DFT results

antifluorite Na2Se | DFT-PBEsol | effective mass of electrons 0.23 m_e
ScGaAlN3 in P3m1 | LDA (VWN) | effective mass of electrons 0.46 m_e
wurtzite ZnO in P63mc, +2.25% biaxial strain in the (0001) plane | DFT (LDA) | effective mass of electrons 0.17 m_e [lab value: unstrained ZnO (P63mc): electron mass 0.24 mₑ]
B1 CaS | PBEsol+D3(BJ) | effective mass of electrons 0.37 m_e
BeMoO4 in F-43m | DFT-PBEsol | effective mass of electrons 4.02 m_e
α-quartz SiO2, +2% biaxial strain in the (0001) plane | DFT-PBEsol | effective mass of electrons 0.51 m_e [lab value: SiO2 (amorphous): electron mass 0.5 m_e (film, tunnelling effective mass, thermally grown thin oxide, Fowler-Nordheim tunnelling)]
zinc-blende CdS in F-43m, +2.4% biaxial strain in the (001) plane | WC | effective mass of electrons 0.11 m_e [lab value: unstrained CdS (phase not stated): electron mass 0.2 m_e (isotropic)]
NaLi5Sb2 in P3m1 | BLYP+D3(BJ) | effective mass of electrons 0.31 m_e
BaSr3Cl8 in Pm-3m | DFT-PBEsol (remark: doubtful: the result may have an error that comes from the set-up or the analysis) | effective mass of electrons 0.58 m_e
GaP | DFT-r2SCAN | effective mass of electrons 0.31 m_e [lab value: electron mass 0.25 m_e (n-type, cyclotron mass, B along [100], pulsed-field cyclotron resonance)]
half-Heusler TiPdSn in F-43m | DFT (LDA) | effective mass of electrons 0.87 m_e
wurtzite CdSe, -3% biaxial strain in the (0001) plane | DFT-PBEsol | effective mass of electrons 0.05 m_e [lab value: unstrained CdSe (wurtzite, P63mc): electron mass 0.13 m_e (300 K)]
GaAl2P2As in P3m1, +3% biaxial strain in the (0001) plane | GLLB-SC | effective mass of electrons 0.16 m_e
cubic perovskite CsHgF3 in Pm-3m, at 5 GPa | DFT-r2SCAN | effective mass of electrons 0.35 m_e
T2-MgAl2C2 | SCAN | effective mass of electrons 0.36 m_e
BeZnS2 in P-4m2 | DFT (LDA) | effective mass of electrons 0.41 m_e